DFT results

ordered InAs$_{0.5}$Sb$_{0.5}$ (P3m1), P = 1.5 GPa
functional: AM05
frequency of the lowest Γ-point optical mode (negative values denote imaginary frequencies): 31.34 cm-1

ScCu3Al2O6 (C2/m)
functional: SevenNet-0+D3(BJ) (machine-learned potential)
remark: without LO-TO splitting
highest optical phonon frequency at Γ: 706 cm-1

ordered K$_{0.5}$Li$_{0.5}$TaO$_3$ (R3), +1.5% biaxial strain parallel to (0001), zero out-of-plane strain
functional: DFT-PBEsol
average nearest-neighbor distance ⟨d$_{NN}$⟩: 2.023 angstrom
shortest O–neighbor distance in the first coordination shell: 1.912 angstrom

ordered Ge$_{0.5}$Si$_{0.5}$O$_2$ (P6$_3$mc)
functional: DFT-PBEsol
formation energy: -2.2 eV/atom

CaPdO$_2$ (P4/mmm)
functional: DFT (LDA)
volume per atom: 12 Å3/atom

ordered Ga$_{0.5}$In$_{0.5}$P$_{0.5}$Sb$_{0.5}$ (R3m), -0.8% axial strain in the [0001] direction
functional: DFT-PBEsol
calculated E$_{gap}$: 0.0 eV

silica (I4/mmm), +1.5% biaxial strain parallel to (001), zero out-of-plane strain
functional: HSE06@PBE
calculated minimum direct energy gap: 7.111 eV
measured: unstrained SiO2 (P42/mnm): optical gap 8.75 eV (single crystal, 290 K, optical absorption threshold)

hexagonal close-packed nickel
functional: EAM (force field)
volume per atom: 11 Å3/atom
measured: Ni (Fm-3m): volume 10.94 Å³/atom (diffraction)

ordered Mg$_{0.375}$Zn$_{0.625}$O (Pm), +0.75% [001]/[010] shear strain
functional: rigid-ion Morse (force field)
E(ε) − E(0): 0.077 meV/atom
σ$_{shear}$: 0.280 GPa

ordered Ga$_{0.5}$Al$_{0.5}$Sb (Cm), -1.6% axial strain in the [001] direction
functional: DFT (LDA)
remark: doubtful: the gap is so narrow that the bands may be inverted
conduction-band effective mass: 0.08 m₀

gallium phosphide (R$\bar{3}$m), (11$\bar{2}$0) biaxial strain, ε = -1%
functional: DFT (r2SCAN)
remark: without LO-TO splitting
highest optical phonon frequency at Γ: 477 cm-1
measured: unstrained GaP (F-43m): highest zone-centre phonon 366 cm⁻¹ (300 K, infrared reflectivity)

AlB$_2$N$_3$ (P6$_3$/mmc), P = 6 GPa
functional: SevenNet-l3i5+D3(BJ) (machine-learned potential)
remark: without LO-TO splitting
highest optical phonon frequency at Γ: 1422 cm-1

HfSiC$_2$ (P3m1)
functional: DFT-PBE
ρ: 7.228 g/cm³
average nearest-neighbor distance ⟨d$_{NN}$⟩: 1.997 angstrom
cell length a: 3.314 angstrom
c lattice constant: 16.70 angstrom
⟨d$_{NN}$⟩ (Hf site, 4-fold coordination): 2.129 angstrom

VSnS$_4$ (Imma)
functional: DFT-PBEsol
density of states within about 0.4 eV of the Fermi energy: 0.487 states/eV per atom
spin polarisation in the vicinity of the Fermi level: 32.70 %
largest on-site spin moment: 0.753 Bohr magnetons

CdHgZnSe3 (Imm2)
functional: PW91
remark: doubtful: the gap is so narrow that the bands may be inverted
conduction-band effective mass: 0.03 m₀

lead(II) bromide, free-standing 2D crystal
functional: DFT-PBE
electron affinity (EA): 4.3 eV

InSbSe$_2$Te (R3m)
functional: PBE+D3(BJ)
bulk modulus B$_0$: 36 GPa

PbZnTiO$_4$ (I4mm)
functional: SCAN
m$_h$* (harmonic average over directions): 1.004 m₀

In4Al2N5P (Cm), +1.2% biaxial strain in the (001) plane
functional: DFT-PBEsol
volume per atom: 15 Å3/atom

ordered Na$_{0.5}$Li$_{0.5}$CuSe (Immm), (001) biaxial strain, ε = +1%
functional: DFT-PBEsol
volume per atom: 25 Å3/atom

KMgYN$_2$ (P$\bar{4}$m2), P = 4 GPa
functional: DFT (LDA)
remark: doubtful
m$_h$* (harmonic average over directions): 2.314 m₀

LiPb2ReO6 (Fm-3m)
functional: DFT-PBEsol
m$_h$* (harmonic average over directions): 0.447 m₀
G$_{VRH}$: 41.47 GPa
aggregate Young's modulus Y (VRH): 110.2 GPa
C11: 143.6 GPa
C12: 88.72 GPa

Pb2AlNbO6 (P4/mmm)
functional: SevenNet-l3i5 (machine-learned potential)
frequency of the lowest Γ-point optical mode (negative values denote imaginary frequencies): -119.0 cm-1

ordered Ge$_{0.25}$Si$_{0.75}$C (P3m1), in the unit cell of PbSi$_3$C$_4$
functional: PET-OMat-S (machine-learned potential)
G$_{VRH}$: 145.5 GPa
aggregate Young's modulus Y (VRH): 305.4 GPa
C11: 333.9 GPa
C12: 27.31 GPa
C13: -5.03 GPa
C33: 317.7 GPa